First-principles data

[rSCAN] AlB2-type yttrium disilicide, +3% biaxial strain in the (0001) plane: V/N = 19.8 Å³/atom [observed: unstrained YSi2 (P6/mmm): volume 17.71 Å³/atom (diffraction)]
[PET-OMat-S (machine-learned potential)] monoclinic ordered PbS0.5Te0.5 (space group C2/m), +3% uniaxial strain along [001]: V/N = 31.5 Å³/atom
[SevenNet-l3i5 (machine-learned potential)] BaSrZr2O6 (space group Cmmm): V/N = 15.0 Å³/atom
[r2SCAN] monoclinic PbRb2GeO4 (space group C2): V/N = 21.4 Å³/atom
[MACE-MPA-0 (machine-learned potential)] SiSn (space group P3m1), +1.5% biaxial strain in the (0001) plane: V/N = 27.9 Å³/atom
[PBEsol] tetragonal VTaP2 (space group P4/mmm) (remark: not the ground state): V/N = 14.9 Å³/atom
[rigid-ion Morse (force field)] monoclinic zinc metasilicate (space group C2/m), +2% uniaxial strain along [010] (remark: doubtful: it relaxed to a cell whose proportions differ from the given one's by over 8%): V/N = 10.8 Å³/atom [observed: unstrained ZnSiO3 (C2/c): volume 11.05 Å³/atom (diffraction)]
[MACE-MPA-0 (machine-learned potential)] tetragonal ordered Ga0.5Al0.5N (space group P4/mmm): V/N = 9.1 Å³/atom
[PBE] orthorhombic ordered PtGe0.5Si0.5 (space group Pmc21), +1% biaxial strain in the (001) plane: V/N = 16.3 Å³/atom
[PBE+D3(BJ)] HfSSe (space group C2/m): V/N = 23.1 Å³/atom
[PBE] orthorhombic Ni8As6BiSb (space group Fmm2), -3% uniaxial strain along [001]: V/N = 15.5 Å³/atom
[PBE] rhombohedral ordered Ta0.625Nb0.375C (space group R3m), +1.5% uniaxial strain along [0001]: V/N = 11.3 Å³/atom
[r2SCAN] InCuAl2O4 (space group P-6m2): V/N = 10.8 Å³/atom
[LDA] tetragonal ScMgSe2I (space group I-4m2): V/N = 28.0 Å³/atom
[LDA] orthorhombic GeSi4C (space group Imm2), +2% uniaxial strain along [001]: V/N = 16.8 Å³/atom
[CHGNet 0.3.0 (machine-learned potential)] trigonal palladium ditelluride (space group P-3m1): V/N = 25.5 Å³/atom [observed: volume 23.90 Å³/atom (113 K, diffraction)]